DFT results

* Li4Ti2SiGeO10 in P-4m2: WC computed smallest direct gap 3.762 eV
* rutile-type ZrO2: HSE06 hybrid DFT computed smallest direct gap 5.288 eV [measured: ZrO2 (monoclinic, P21/c): smallest direct gap = 5.3 eV (electron energy loss spectroscopy)]
* HgCd3S3Se in P3m1, using the HgZn3S3Se cell parameters: PBE0@PBE computed smallest direct gap 2.283 eV
* W3MoSe8 in P-6m2: HSE06 hybrid DFT computed smallest direct gap 1.550 eV